r²SCAN predicts that the (100) surface of Ca2Ag2InV3O12 (Cc) has a surface energy per unit area of 0.66 J/m². r²SCAN predicts that Mn2IrB5 (P-3m1) has an atomic volume of 8.4 Å3/atom. r²SCAN gives a (110)-oriented surface of Cr₂NbO₆ (P4₂/mnm, #136) a work function φ of 6.06 eV. r²SCAN predicts that CsBa₁₁Th₄Au₂₄Zn₈ (P6/mmm, #191) has an E_surf for the lowest-energy termination of the most easily formed face of 0.20 J/m² and a work function of the most stable termination of the lowest-energy surface of 1.81 eV. the study of adsorption in HSE06+D4 (starting from r²SCAN's structures) predicts that a (010)-oriented surface of Al₄Nb₃O₁₄ (P1̄, #2) has an E_ads(H) from HSE06+D4 of -3.35 eV. HSE06 predicts that NiSnO3 (R-3) has a heat of formation of -1.56 eV per atom. G0W0 with spin-orbit coupling predicts that RhSiSe (P2₁/c, #14) has a calculated band gap Eg of 1.17 eV. r²SCANh predicts that GdHf₁₆Ta(CN₂)₉N₁₈ (P3m1, #156) (remark: the magnetic order is undecided) has a maximum atomic magnetic moment μ_max of 6.86 μB and a Js of 0.11 T. G0W0 with spin-orbit coupling gives Bi3SbS6 (P21/m) a calculated band gap Eg of 1.29 eV. r²SCAN predicts that the (001) surface of CrFe2Co4Pt9 (P4/mmm) has a surface energy per unit area of 2.02 J/m². HSE06 predicts that CsTbS₂ (P6₃/mmc, #194) (remark: 4f levels left out) has a calculated direct band gap of 3.69 eV and a calculated Eg^SOC of 3.01 eV. In experiments on LiFeO2 (alloy, Fm-3m), the formation enthalpy is -750.7 kJ/mol (solution calorimetry). HSE06 gives LiFeO2 (Fd-3m) a heat of formation of -1.90 eV per atom. When HfO2 (P21/c) is measured, the volume is 11.53 Å³/atom (diffraction). HSE06 gives m-hafnium oxide an atomic volume of 11.6 Å3/atom. r²SCAN gives a (213̄1)-oriented surface of TiNbMoN₃ (R3, #146) a surface energy per unit area of 3.08 J/m². r²SCAN predicts that CsSc₂PaS₄ (P6̄m2, #187) has an atomic volume of 22.4 Å3/atom. HSE06 predicts that Sr₂₃SnSi₈O₄₀ (P4, #75) has a calculated band gap Eg of 4.98 eV. r²SCAN gives a (202̄3)-oriented surface of ditungsten trinitride (P6₃/mcm, #193) a surface energy per unit area of 2.63 J/m². r²SCAN gives Cr₈Se₁₃ (C2/m, #12) a density ρ of 5.40 g cm⁻³, an energy relative to the most stable decomposition products of 50 meV/atom, a cohesion energy of 3.64 eV per atom and an electronic density of states at the Fermi level N(EF) of 0.20 per eV per atom. r²SCAN gives a (001)-oriented surface of Zr₃Sb (I4̄, #82) a work function φ of 3.54 eV. r²SCAN+rVV10 predicts that La4Ni3IrAl4 (Pm) has a bulk modulus of 88 GPa. r²SCAN+U predicts that NiIn₃V₄O₁₆ (P1̄, #2) has a shear modulus G of 46 GPa and an E-modulus of 117 GPa. r²SCAN predicts that dihafnium nitride (P3̄m1, #164) has a bulk modulus of 189 GPa. r²SCAN gives sodium germanate (Cmc2₁, #36) a shear modulus G of 30 GPa and an E-modulus of 78 GPa. HSE06 predicts that CaSn₂S₃ (P3̄m1, #164) has a calculated direct band gap of 0.86 eV and a calculated Eg^SOC of 0.81 eV. r²SCAN gives ScZr₂N (R3m, #160) a shear modulus G of 64 GPa and an E-modulus of 163 GPa. r²SCAN predicts that Zr₃NbC₄ (R3̄m, #166) has a bulk modulus of 250 GPa. r²SCAN gives a (211)-oriented surface of antiperovskite Ca₃SnO (Pm3̄m, #221) a surface energy per unit area of 0.99 J/m². G₀W₀@r²SCAN (with r²SCAN's spin-orbit coupling added) predicts that zircon-type lutetium orthovanadate (I4₁/amd, #141) has a calculated difference between the direct and fundamental band gaps (G0W0+SOC) of 0.03 eV. Measurements on Sn0.1Ge0.9 (alloy, Fd-3m) find a smallest direct gap of 0.53 eV (film, 59 nm, 82 K, photovoltage spectroscopy). HSE06 gives ordered Sn₀.₁Ge₀.₉ (P2₁, #4) a calculated direct band gap of 0.37 eV and a calculated Eg^SOC of 0.24 eV. r²SCAN gives Fe₂MoN₃ (P6₃/mmc, #194) a heat of formation of -0.25 eV per atom. r²SCAN predicts that a (110)-oriented surface of CdAl₃PbAs₅ (P1, #1) has a surface energy per unit area of 0.75 J/m². an optimally tuned hybrid with spin-orbit coupling gives epsilon-zinc hydroxide a calculated band gap Eg of 6.94 eV.